r2SCAN+D3(BJ) gives a 2D sheet of tin fluoride (SnF4) (No. 139) (2L) a cleavage energy of 0.47 J/m^2.

r2SCAN+rVV10 gives a neutral O interstitial in TaNbCo6 (P-6m2) (24-atom cell) a DOS near EF (about ±0.4 eV) of 0.857 states/eV per atom.

GGA-PBEsol gives the CsCl-type AlRu(110) surface (10.6 Å thick) (remark: doubtful: it includes the strain energy of another functional's geometry) a surface energy γ of 2.56 J/m^2.

GGA-PBEsol predicts that a (001)-oriented surface of titanium oxide (TiO2) (No. 62) (4.5 Å thick) has an EA of 4.21 eV. In experiments on TiO2 (rutile, P42/mnm), the electron affinity is 4 eV.

GGA-PBEsol gives a neutral niobium vacancy in A15 Nb3Sn (32-atom simulation cell) (remark: doubtful) a DOS near EF (about ±0.4 eV) of 0.990 states/eV per atom.

PBE+D3(BJ) predicts that a 2D sheet of hafnium telluride (HfTe2) (No. 186) (2L) has an average nearest-neighbor distance ⟨dNN⟩ of 2.875 Å, a vertical height h between the lowest and highest atoms of 10.36 Å and a mean interlayer distance of 6.759 Å.

GGA-PBEsol predicts that rhombohedral GeSe (R3m) has an a-axis lattice constant of 3.916 Å, a unit-cell parameter c of 9.816 Å, a ρ of 5.792 g cm⁻³, an average nearest-neighbor distance ⟨dNN⟩ of 2.670 Å and a minimum nearest-neighbour distance of 2.670 Å. Measurements on GeSe (R3m) find c = 10.01 Å (powder XRD). Measurements on GeSe (Pnma) find a density of 5.6 g/cm³.

GGA-PBEsol gives an yttrium atom occupying a zirconium lattice site (site 1 of 2) in a sheet of hafnium zirconium tantalum sulfide (HfZr2TaS8) (1 out of 4) a DOS near EF (about ±0.4 eV) of 0.194 states/eV per atom.

GGA-PBEsol gives the (11-20) surface of InAlAsSb (R3m) (6.4 Å film) an EA of 4.85 eV.

WC predicts that a neutral hydrogen interstitial in niobium oxide (NbO2) (No. 88) (24-atom cell, Nb-rich growth conditions) (remark: doubtful: it includes the strain energy of another functional's geometry) has a formation energy E_f of 0.71 eV.

GGA-PBE predicts that a (001)-oriented surface of nickel oxide (NiO) (No. 225) (6.3 Å thick) (remark: not the ground state; doubtful) has a surface energy γ of 0.63 J/m^2.

HSE predicts that the (010) surface of HfSnO4 (Cmmm) (3.5 Å film) has an E_vac − E_VBM of 6.18 eV.

HSE gives the ordered In0.2Ga0.4Al0.4As(010) surface (No. 8) (4.1 Å thick) an E_vac − E_VBM of 5.83 eV.

GGA-PBE gives Al4In2As5P (Cm) a mean nearest-neighbour (NN) distance of indium for a coordination number of 4 of 2.639 Å and a mean nearest-neighbour (NN) distance of aluminum for a coordination number of 4 of 2.473 Å.

RPBE gives the zinc-blende InSb(110) surface (11.4 Å thick) (remark: doubtful: it includes the strain energy of another functional's geometry) a surface energy γ of 0.29 J/m^2.

GGA-PBE gives a neutral Zn vacancy in PdZn (R-3m) (32-atom cell, Pd-rich) (remark: doubtful: it includes the strain energy of another functional's geometry) a formation energy E_f of 0.39 eV.